First-principles data

Calculations on FeGe2LaMn (space group I-4m2) (+1.5% [110] uniaxial strain) with PBE (remark: doubtful) yield a magnetic moment of 0.44 Bohr magnetons per atom.

With SevenNet-0 (machine-learned potential), we obtain for AlN3Sc2 (space group P-3m1) (-1.2% [0001] uniaxial strain) a strain energy E_s of 1.645 meV per atom and a stress along the uniaxial loading direction (positive for tension) of -4.196 GPa.

Calculations on HfO2 (space group C2/m) (ε_biax = -0.8% in the (100) plane) with vdW-DF2 yield an electron effective mass of 2.22 m₀.

Calculations on N8Si5Zr (space group R-3m) with PBEsol yield a ρ of 4.416 g cm⁻³, an average nearest-neighbor distance ⟨d_NN⟩ of 1.845 Å, a lattice parameter along the a axis of 5.644 Å, a c-axis lattice parameter of 14.05 Å and an average Zr-site bond length (6 nearest neighbors) of 2.091 Å.

With LDA, we obtain for Ge3Si (space group P-4m2) (+1.5% [100] uniaxial strain) a softest optical mode frequency at q = 0 (negative if unstable) of 89.94 cm-1.

With LDA, we obtain for FePd (space group R-3m) (-3% (0001) biaxial strain, out-of-plane dimension fixed) a magnetic moment of 1.51 Bohr magnetons per atom. Experiment gives unstrained Fe0.5Pd0.5 (alloy, Fm-3m) a saturation moment per atom of 1.586 μB.

Calculations on WCu (space group R-3m) with PBE yield an average DOS within approximately ±0.2 eV of the Fermi level of 0.617 states/eV per atom and an average Fermi velocity of 5.744 10⁵ m/s.

With PBEsol, we obtain for LaO3Sc (space group P3m1) (under 2 GPa) a hole conductivity effective mass (directional harmonic mean) of 2.019 m₀.